{"formula": "sphalerite-type CdTe", "lab value": "volume 34.01 Å³/atom (diffraction)", "xc": "vdW-DF-cx", "volume [Å³ per atom]": 34.2}
{"formula": "In2GaAlSb4", "sg": "Cm", "xc": "PBE", "volume [Å³ per atom]": 33.1}
{"formula": "ordered In0.5Al0.5P0.5As0.5", "sg": "No. 8", "xc": "GFN1-xTB (tight binding)", "volume [Å³ per atom]": 23.6}
{"formula": "alpha-SnS", "sg": "No. 62", "lab value": "volume 24.19 Å³/atom (diffraction)", "xc": "PBE", "volume [Å³ per atom]": 25.7}
{"formula": "Al-V-Re compound AlVRe2", "sg": "No. 216", "xc": "LDA", "volume [Å³ per atom]": 13.8}
{"formula": "BN", "sg": "No. 187", "lab value": "BN (F-43m): volume 5.91 Å³/atom (diffraction)", "xc": "optB88-vdW", "volume [Å³ per atom]": 9.0}
{"formula": "SnPtS4", "sg": "C2/m", "xc": "PET-OMat-S+D3(BJ) (machine-learned potential)", "volume [Å³ per atom]": 20.7}
{"formula": "zinc-blende Si0.5Ge0.5", "sg": "No. 216", "xc": "r²SCAN", "volume [Å³ per atom]": 21.3}
{"formula": "ordered Zr0.5Ti0.5Se1.5S0.5", "sg": "No. 38", "xc": "MACE-MPA-0 (machine-learned potential)", "volume [Å³ per atom]": 24.1}
{"formula": "Fe2Ni3", "sg": "Immm", "xc": "EAM (force field)", "volume [Å³ per atom]": 11.2}
{"formula": "Fe-Ni compound FeNi4", "sg": "No. 71", "xc": "PET-OMat-S (machine-learned potential)", "volume [Å³ per atom]": 10.9}
{"formula": "TiAl2", "sg": "Cmmm", "lab value": "volume 16.09 Å³/atom (diffraction)", "xc": "PET-OMAD-S (machine-learned potential)", "volume [Å³ per atom]": 15.6}
{"formula": "hexagonal close-packed Al", "lab value": "Al (Fm-3m): volume 16.60 Å³/atom (diffraction)", "xc": "PBEsol", "volume [Å³ per atom]": 16.3}
{"formula": "lanthanum cadmium tin oxide (La2CdSnO6)", "sg": "No. 14", "xc": "MACE-MPA-0+D3(BJ) (machine-learned potential)", "volume [Å³ per atom]": 14.3}
{"formula": "rubidium lithium hydride (RbLi2H3)", "sg": "No. 164", "xc": "MACE-MPA-0 (machine-learned potential)", "volume [Å³ per atom]": 13.1}
{"formula": "ordered Ge0.5Sn0.5O2", "sg": "No. 65", "xc": "PBE", "volume [Å³ per atom]": 11.2}
{"formula": "NiPO3", "sg": "No. 12", "xc": "rev-vdW-DF2", "remark": "not the ground state", "volume [Å³ per atom]": 10.6}
{"formula": "ordered Cd0.25Mg0.75O", "sg": "No. 38", "xc": "PBEsol", "volume [Å³ per atom]": 13.5}
{"formula": "V10B4PbSi", "sg": "No. 97", "xc": "PET-OMAD-S (machine-learned potential)", "volume [Å³ per atom]": 11.7}
{"formula": "Ag-Cu-Sn compound Ag2CuSn", "sg": "No. 11", "xc": "PBEsol", "volume [Å³ per atom]": 16.8}
{"formula": "GeSc2Se2S2", "sg": "No. 44", "xc": "PET-OMAD-S (machine-learned potential)", "volume [Å³ per atom]": 21.3}
{"formula": "Mg3Cd", "sg": "P63/mmc", "xc": "PBEsol", "volume [Å³ per atom]": 21.1}
{"formula": "Ga2Al2SiO8", "sg": "C2/m", "xc": "PBE+D3", "volume [Å³ per atom]": 10.1}
{"formula": "Sn", "sg": "No. 74", "lab value": "Sn (I41/amd): volume 27.05 Å³/atom (diffraction)", "xc": "PET-MAD-S 1.6 (machine-learned potential)", "volume [Å³ per atom]": 27.5}
{"formula": "orthorhombic SiP", "sg": "Cmc21", "lab value": "volume 20.64 Å³/atom (293 K, diffraction)", "xc": "MACE-MPA-0+D3(BJ) (machine-learned potential)", "volume [Å³ per atom]": 19.9}
{"formula": "indium gallium phosphide (InGa2P3)", "sg": "No. 119", "xc": "PBEsol", "volume [Å³ per atom]": 21.8}
{"formula": "TaNbWVO8", "sg": "No. 6", "xc": "SevenNet-l3i5 (machine-learned potential)", "remark": "doubtful: it relaxed to a cell whose proportions differ from the given one's by over 8%", "volume [Å³ per atom]": 12.1}
{"formula": "ordered In0.8Ga0.2P0.4Sb0.6", "sg": "No. 8", "xc": "PBE+D3", "volume [Å³ per atom]": 30.5}
{"formula": "AuCu3-type YIn3", "sg": "Pm-3m", "lab value": "volume 24.33 Å³/atom (diffraction)", "xc": "r²SCAN", "volume [Å³ per atom]": 24.6}
{"formula": "Sr2NF", "sg": "No. 166", "xc": "PBE", "volume [Å³ per atom]": 19.3}
{"formula": "ordered Al0.25In0.75P", "sg": "No. 215", "xc": "PBE", "volume [Å³ per atom]": 24.8}
{"formula": "CsGaS2-mC16", "sg": "C2/c", "lab value": "volume 30.83 Å³/atom (diffraction)", "xc": "PBE", "volume [Å³ per atom]": 33.1}